Simulation summary

MoCoGa in F-43m, no. 216 was studied in r2SCAN, where its volume equals 14.5 Å³/atom.
Y2MgCo9 in R3m, no. 160 was studied in r2SCAN, where its volume equals 14.1 Å³/atom.
Rb2MnPdBr6 in Fm-3m was studied in r2SCAN+U+rVV10, where its volume equals 29.2 Å³/atom.
Within r2SCAN, CaTiGe3 in P63/mmc, no. 194 is found to have a volume of 20.0 Å³/atom.
Within r2SCAN, BaNi2Ge2 in I4/mmm, no. 139 is found to have a volume of 20.3 Å³/atom.
Within r2SCAN, IrCuCdH6 in C2 is found to have a volume of 10.1 Å³/atom.
Li2CuPdO4 in P2/m was studied in r2SCAN, where its volume equals 9.5 Å³/atom.
KPb in I41/acd, no. 142 was studied in r2SCAN, where its volume equals 40.1 Å³/atom. In experiments on KPb (I41/acd), the volume is 39.21 Å³/atom (diffraction).
Pd8InSb2 in C2/m, no. 12 was studied in r2SCAN, where its volume equals 16.7 Å³/atom.
PtSnSb in P21/c, no. 14 was studied in r2SCAN, where its volume equals 23.5 Å³/atom.
Mn2IrTe6 in P-31m, no. 162 was studied in r2SCAN+rVV10, where its volume equals 25.8 Å³/atom.
Zr5Sn in Cmmm, no. 65 was studied in r2SCAN, where its volume equals 22.7 Å³/atom.